Calculated properties

Within PBEsol+D3(BJ), a 2D slab of rhombohedral Bi<sub>2</sub>Te<sub>3</sub> (space group R-3m) (number of layers: 2) is found to have a valence band maximum below the vacuum level of 5.16 eV. Measurements on Bi2Te3 (R-3m) find an ionisation energy of 5.3 eV (photoemission threshold).
Within DFT-PBEsol, CdSbS2Br (space group C2/m) is found to have a length of lattice vector a of 12.85 Å, a b-axis length of 3.924 Å and a lattice constant c of 9.484 Å. Experimentally, it has a = 12.938 Å (293.15 K, X-ray diffraction, on the paper's own axes).